Computed values

According to DFT-LDA, a Tl dopant on a Cd site (next to 4 Se) in ordered Cd0.5Zn0.5S0.5Se0.5 in Cm (+1.5% biaxial strain in the (11-20) plane (indexed on the ordered cell), 12.5% Tl doping) has an a of 7.008 Å, a b lattice parameter of 3.954 Å, a unit-cell parameter c of 13.46 Å, a doped-site bond distance d_avg, averaged over the 4 nearest neighbours of 2.730 Å and a relative change in volume per atom of 0.681 %. At the r2SCAN meta-GGA level, Ge7Si in R3m shows an a of 3.990 Å and a unit-cell parameter c of 39.03 Å. At the PBE+D3(BJ) level, a Cl dopant on a Se site (next to 3 Nb) in NbWSe4 in P-6m2 (sublattice concentration 1/16) shows an a of 3.337 Å, a unit-cell parameter c of 12.70 Å, a doped-site bond distance d_avg, averaged over the 3 nearest neighbours of 2.551 Å and a relative change in volume per atom of -0.343 %. According to DFT (PBE), GaAl6PAs6 in Imm2 has an a of 4.035 Å, a b lattice parameter of 4.035 Å and a unit-cell parameter c of 39.84 Å. At the DFT (PBEsol) level, a Zn dopant on a Fe site in LaFeSi in P4/nmm (sublattice concentration 1/8) shows an a of 4.041 Å, a unit-cell parameter c of 7.101 Å, a doped-site bond distance d_avg, averaged over the 4 nearest neighbours of 2.447 Å and a relative change in volume per atom of 0.720 %. According to DFT (PBEsol), HfSiC2 in P3m1 has an a of 3.306 Å and a unit-cell parameter c of 10.95 Å. According to r2SCAN meta-GGA, a Zr dopant on a Hf site in TiHfCN in R3m (sublattice concentration 1/7) has an a of 3.147 Å, a unit-cell parameter c of 15.39 Å, a doped-site bond distance d_avg, averaged over the 6 nearest neighbours of 2.275 Å and a relative change in volume per atom of 0.370 %. According to DFT-LDA, a Sn dopant on a Ti site in barium metatitanate in Pm-3m (sublattice concentration 1/8) has an a of 3.958 Å, a doped-site bond distance d_avg, averaged over the 6 nearest neighbours of 2.041 Å and a relative change in volume per atom of 1.457 %. According to r2SCAN meta-GGA, a Zr dopant on a Ti site in TiMo in Pm-3m (sublattice concentration 1/16) has an a of 3.167 Å, a doped-site bond distance d_avg, averaged over the 8 nearest neighbours of 2.801 Å and a relative change in volume per atom of 1.171 %. According to DFT (PBE), a N dopant on an O site (site 2 of 5) in La5YO9 in R3 (sublattice concentration 1/18) has an a of 6.763 Å, a unit-cell parameter c of 18.36 Å, a doped-site bond distance d_avg, averaged over the 4 nearest neighbours of 2.420 Å and a relative change in volume per atom of 0.181 %. According to DFT (PBE), a Ta dopant on a Zr site in baddeleyite (zirconium(IV) oxide) (Ta doping level: 25%) has an a of 5.151 Å, a b lattice parameter of 5.192 Å, a unit-cell parameter c of 5.365 Å, a doped-site bond distance d_avg, averaged over the 7 nearest neighbours of 2.106 Å and a relative change in volume per atom of -2.275 %. Experimentally, Zn3P2 (P42/nmc) has a = 8.12, c = 11.47 Å (D5_9 type). According to DFT (PBE), alpha-trizinc diphosphide has an a of 8.121 Å and a unit-cell parameter c of 11.43 Å. According to DFT (PBE), a Ti dopant on a Nb site (site 4 of 4) in Nb6AsP5 in C2 (Ti doping level: 5.56%) has an a of 4.758 Å, a b lattice parameter of 11.50 Å, a unit-cell parameter c of 7.507 Å, a doped-site bond distance d_avg, averaged over the 6 nearest neighbours of 2.542 Å and a relative change in volume per atom of -0.096 %. According to r2SCAN+D3(BJ), Br substituting for Se (next to 3 Mo) in Mo3WS4Se4 in R3m (1 in 8) has an a of 6.478 Å, a unit-cell parameter c of 18.96 Å, a doped-site bond distance d_avg, averaged over the 3 nearest neighbours of 2.654 Å and a relative change in volume per atom of 0.374 %. According to PBE+D3(BJ), an I dopant on a Te site in Sb2Se2Te in R3m (-1% equibiaxial strain parallel to (0001), I doping level 14.3%) has an a of 4.067 Å, a unit-cell parameter c of 29.16 Å, a doped-site bond distance d_avg, averaged over the 3 nearest neighbours of 3.159 Å and a relative change in volume per atom of 0.907 %. According to DFT (PBE), Ni3Ga2Sn2 in C2/m has an a of 12.12 Å, a b lattice parameter of 3.947 Å, a unit-cell parameter c of 5.184 Å, a theoretical density of 7.861 g/cc, an average distance from each atom to its closest neighbor of 2.476 Å and a β (conventional cell) of 109.6 degrees. According to r2SCAN meta-GGA, PtNiCuAl3 in R3m has an a of 4.028 Å and a unit-cell parameter c of 20.21 Å. In experiments on CuGaS2 (I-42d), a = 5.36, c = 10.49 Å (chalcopyrite, 298 K). According to DFT (PBEsol), chalcopyrite CuGaS2 in I-42d has an a of 5.282 Å and a unit-cell parameter c of 10.48 Å. At the DFT (PBEsol) level, an Al dopant on a Cd site in CaCdGeP2 in P6_3mc (sublattice concentration 1/6) shows an a of 3.942 Å, a unit-cell parameter c of 16.58 Å, a doped-site bond distance d_avg, averaged over the 4 nearest neighbours of 2.408 Å and a relative change in volume per atom of -1.554 %. At the r2SCAN meta-GGA level, Pb substituting for In in InS in Pnnm (25% Pb) shows an a of 4.102 Å, a b lattice parameter of 11.75 Å, a unit-cell parameter c of 4.014 Å, a doped-site bond distance d_avg, averaged over the 4 nearest neighbours of 2.851 Å and a relative change in volume per atom of -2.715 %. According to r2SCAN meta-GGA, a Sn dopant on an In site in ScInSi2O7 in C2 (sublattice concentration 1/4) has an a of 6.624 Å, a b lattice parameter of 8.573 Å, a unit-cell parameter c of 4.691 Å, a doped-site bond distance d_avg, averaged over the 6 nearest neighbours of 2.250 Å and a relative change in volume per atom of 0.501 %. Experiment gives LuAu3Al7 (R-3c) a = 7.991, c = 20.913 Å (diffraction). According to r2SCAN meta-GGA, LuAu3Al7 in R-3c has an a of 8.015 Å and a unit-cell parameter c of 20.90 Å. At the DFT (PBEsol) level, a S dopant on a Se site (6-fold site) in Ba2Bi2O2Se3 in C2/m (sublattice concentration 1/9) shows an a of 13.88 Å, a b lattice parameter of 4.156 Å, a unit-cell parameter c of 9.759 Å, a doped-site bond distance d_avg, averaged over the 2 nearest neighbours of 2.790 Å and a relative change in volume per atom of -0.694 %. According to DFT (PBE), a Si dopant on a P site in BaCd2P2 in P-3m1 (sublattice concentration 1/12) has an a of 4.456 Å, a unit-cell parameter c of 7.636 Å, a doped-site bond distance d_avg, averaged over the 4 nearest neighbours of 2.687 Å and a relative change in volume per atom of 0.491 %. At the DFT (PBE) level, Ti2CN in P4/mmm shows an a of 3.032 Å and a unit-cell parameter c of 4.290 Å. At the r2SCAN meta-GGA level, Mo3Ag in P2/m shows an a of 2.657 Å, a b lattice parameter of 4.478 Å and a unit-cell parameter c of 5.506 Å. According to rev-vdW-DF2, Al substituting for Ge in orthorhombic GeS in Pnma (25% Al) has an a of 9.517 Å, a b lattice parameter of 3.580 Å, a unit-cell parameter c of 4.766 Å and a doped-site bond distance d_avg, averaged over the 3 nearest neighbours of 2.378 Å. At the DFT (PBE) level, a 2D slab of ordered PtSe1.5Te0.5 shows an a of 3.820 Å and a height difference Δz between the highest and lowest atoms of 8.899 Å. According to r2SCAN meta-GGA, a Zr dopant on a Hf site in hafnium(IV) oxide in Pca2_1 (sublattice concentration 1/8) has an a of 5.230 Å, a b lattice parameter of 5.017 Å, a unit-cell parameter c of 5.045 Å, a doped-site bond distance d_avg, averaged over the 7 nearest neighbours of 2.161 Å and a relative change in volume per atom of 0.479 %. According to DFT (PBEsol), Fe2PtPd in I4/mmm has an a of 3.790 Å, a unit-cell parameter c of 7.399 Å, a theoretical density of 12.91 g/cc, an average distance from each atom to its closest neighbor of 2.648 Å and a shortest interatomic distance of 2.648 Å. At the DFT (PBE) level, an O dopant on a C site (next to 3 Nb and 2 Ta) in ordered Ta0.5Nb0.5C in P-6m2 (O doping level: 12.5%) shows an a of 3.698 Å, a unit-cell parameter c of 4.442 Å, a doped-site bond distance d_avg, averaged over the 5 nearest neighbours of 2.219 Å and a relative change in volume per atom of -0.131 %. At the DFT (PBE) level, a Na dopant on a Ca site in dicalcium germanide in I4/mmm (+1.5% biaxial strain in the (001) plane, 1/16 doping) shows an a of 5.174 Å, a unit-cell parameter c of 7.155 Å, a doped-site bond distance d_avg, averaged over the 4 nearest neighbours of 3.202 Å and a relative change in volume per atom of -0.401 %.